Calculated properties

formula & symmetry & case & experimental value & method & result \\
\hline
hafnium oxide HfO₂ & #60 & - & HfO2 (P21/c): volume = 11.53 Å³/atom (diffraction) & HSE & mean atomic volume 12 Å^3/atom \\
AlCdSbTe & #160 & temperature: 300 & - & Boltzmann equation in PET-MAD, on a structure that the potential relaxed and DFT didn't & proportion of lattice thermal conductivity due to interband phonon tunnelling at 300 K (Boltzmann transport, machine-learned interatomic potential) 0.62 %; four-phonon scattering rate normalized to the total rate for heat-carrying phonons at 300 K (BTE with MLP force constants) 20.9 %; phonon mean free path at 50% cumulative lattice thermal conductivity at 300 K (BTE, machine-learning potential) 62.9 nm; lattice contribution to the a-axis thermal conductivity at 300 K (MLFF + BTE) 8.79 W m⁻¹ K⁻¹; lattice thermal conductivity κ_b at 300 K from BTE calculations with an ML potential 8.79 W m⁻¹ K⁻¹; κ_L along c at 300 K (MLIP-BTE) 6.59 W m⁻¹ K⁻¹ \\